* cuprite (Cu₂O), (111) facet, 9.8 Å thin film: PBE+rVV10L ionization energy 4.9 eV; vs measured: ionisation energy = 5.62 eV (cuprite, simple cubic, (111) face, 300 K, photoemission with 6 eV laser light)
* SiO₂ (Pna2₁), (100) facet, 12.7 Å thin film: HSE06 ionization energy 8.0 eV; vs measured: SiO2 (amorphous): ionisation energy = 9.4 eV
* gallium aluminum nitride (GaAlN₂) (P3m1), (112̄0) facet, 4.7 Å thin film: PBE+D3 ionization energy 5.4 eV
* strontium zirconium titanium oxide (Sr₂ZrTiO₆) (I4/m), (100) facet, 5.6 Å thin film: PBE ionization energy 5.0 eV